| formula | space group | system | method | remark | result | experimental value |
|---|---|---|---|---|---|---|
| InAlO3 | P63/mmc | -1% uniaxial strain along [0001] | DFT (PBEsol) | - | lowest zone-center optical phonon frequency (negative if imaginary) 92.23 1/cm; average ε∞ 3.943; n_avg (long-wavelength limit, mean over directions) 1.986; birefringence n∥ − n⊥ relative to the optic axis -0.056 | - |
| B2 YIr | Pm-3m | - | LDA (VWN) | doubtful: the k-mesh, or the interpolation on it, may be too coarse | electronic density of states near the Fermi level (within about 0.2 eV) 0.254 states/eV per atom; mean Fermi velocity ⟨vF⟩ 2.290 10⁵ m/s | - |
| galaxite (manganese(II) aluminate) | - | - | PBEsol+U | - | maximum spin magnetic moment on a single atom 4.609 Bohr magnetons | ordered moment = 3.7 μB (spinel, for Mn, neutron diffraction) |
| LiNbO3-type magnesium metasilicate | - | - | r2SCAN+rVV10 | - | cell volume per atom 8 A^3/atom | MgSiO3 (Pbca): volume = 10.40 Å³/atom (diffraction) |
| 4H diamond (carbon) | P6_3/mmc | under uniaxial strain of +1.6% in the [0001] direction, other dimensions fixed | DFT (PBEsol) | without LO-TO splitting | highest Γ-point phonon frequency 1302 1/cm | unstrained C (diamond, Fd-3m): highest zone-centre phonon = 1332 cm⁻¹ (single crystal, T2g, Raman) |
| cubic antiperovskite Ca3PbO | - | - | DFT (PBE) | without LO-TO splitting | highest Γ-point phonon frequency 268 1/cm | - |
| wurtzite ZnTe | P63mc | - | rSCAN | - | cell volume per atom 29 A^3/atom | volume = 27.59 Å³/atom (diffraction) |
| Ta2SSe3 | Cm | - | TPSS | doubtful: it includes the strain energy of another functional's geometry | energy relative to the Pm ordering -0.614 meV atom⁻¹ | - |
| CdSn3O4 | P4mm | - | optB88-vdW | - | cell volume per atom 19 A^3/atom | - |
| Fe4SnSi3 | R3 | under uniaxial strain of +1% in the [0001] direction, other dimensions fixed | DFT (PBE) | - | electronic density of states near the Fermi level (within about 0.2 eV) 0.832 states/eV per atom; near-EF spin polarization -74.94 %; maximum spin magnetic moment on a single atom 1.547 Bohr magnetons; energy relative to the unstrained structure 1.036 meV atom⁻¹; stress along the uniaxial loading direction (positive for tension) 2.866 GPa | - |
| ZnPb3 | P6_3/mmc | - | DFT (r2SCAN) | - | electronic density of states near the Fermi level (within about 0.2 eV) 0.475 states/eV per atom | - |
| MgFe6O8 | Fm-3m | - | PBE+U | - | cell volume per atom 14 A^3/atom | - |
| YInAlN3 | P-3m1 | P-3m1 configuration, 33% heteroatomic pairs | DFT (PBE) | - | ΔHf -0.7 eV/atom | - |
| In2Ga2AlP5 | R3m | -3.6% biaxial strain in the (0001) plane | DFT (PBEsol) | - | cell volume per atom 21 A^3/atom | - |
| AlNiCu | I4mm | - | DFT (PBE) | - | calculated energy band gap 0.0 eV | - |
| Mg7ZnO8 | P2/m | at 1.5 GPa | DFT (PBE) | - | lattice constant a 5.198 Å; unit-cell parameter b 3.003 Å; lattice parameter c 9.955 Å; volumetric mass density 3.945 g cm⁻³; mean nearest-neighbor separation 2.114 Å; minimum distance from Mg to its nearest neighbors 2.102 Å | - |
| AuPd2 | P-3m1 | - | DFT (PBEsol) | without LO-TO splitting | highest Γ-point phonon frequency 199 1/cm | - |
| Al2AsSb | R3m | -4.5% uniaxial strain along [0001], other dimensions held | r2SCAN+rVV10 | - | calculated direct gap Eg,dir 0.946 eV | - |
| Ba4Se3O | Pm-3m | - | DFT (PBE) | - | cell volume per atom 34 A^3/atom | - |
| K3NaMnO4 | C2/c | - | DFT (r2SCAN) | - | total magnetic moment per atom 0.0 μ_B/atom | - |
| Li2NbBiO6 | R-3 | under biaxial strain of -3% in the (11-20) plane | r2SCAN+rVV10 | without LO-TO splitting | highest Γ-point phonon frequency 812 1/cm | - |
| wurtzite MnTe | P63mc | at 3 GPa | DFT (PBE) | - | mean Fermi velocity ⟨vF⟩ 1.753 10⁵ m/s; maximum spin magnetic moment on a single atom 4.306 Bohr magnetons; relative enthalpy ΔH (vs. zincblende) 0.440 meV atom⁻¹ | MnTe (NiAs type, P63/mmc) at ambient pressure: ordered moment = 5 μB (for Mn) |
| AsP | Cmc21 | - | rev-vdW-DF2 | - | K0 34 GPa | - |
| La2TiMoN4 | P-6m2 | - | DFT (PBE) | - | ΔHf -1.0 eV/atom | - |
| Pb3GeSSe2Te | - | sheet, +1.5% uniaxial strain along a shortest lattice vector, other dimensions held | GLLB-SC | - | hole conductivity effective mass (directional harmonic mean) 0.303 m_e | - |
| MgSc2C2 | P-3m1 | - | rSCAN | - | electronic density of states near the Fermi level (within about 0.2 eV) 0.046 states/eV per atom | - |
| CuPt-ordered Ga2AsSb | - | under biaxial strain of +2.4% in the (11-20) plane | DFT (PBEsol) | - | calculated energy band gap 0.0 eV | unstrained GaAs0.5Sb0.5 (alloy, F-43m): band gap = 0.81 eV |
| Nb4Co7Cu | P2/m | - | DFT (PBE) | - | minimum distance from Nb to its nearest neighbors 2.754 Å; longest Nb–neighbour distance in the first coordination sphere 2.987 Å | - |
| Ga3As3H2 | - | 2D form | DFT (PBE) | doubtful | ionisation energy 3.7 eV | - |
| RuTaO4 | Cmmm | - | DFT-LDA | - | cell volume per atom 11 A^3/atom | - |
| Ba3CaCr4O12 | P1 | - | DFT (r2SCAN) | - | maximum spin magnetic moment on a single atom 2.090 Bohr magnetons | - |
| Ag5PdSn2 | Pm | - | DFT (r2SCAN) | - | cell volume per atom 18 A^3/atom | - |